| crystal | space group | theory | result | experiment |
|---|---|---|---|---|
| Ba1 Ge1 O5 Pb1 | C2/c | HSE06 | theoretical Eg^dir 2.85 eV | - |
| strontium fluorapatite (Sr5(PO4)3F) | - | r2SCAN | V/N 14.2 A^3/atom | volume 14.05 Å³/atom (diffraction) |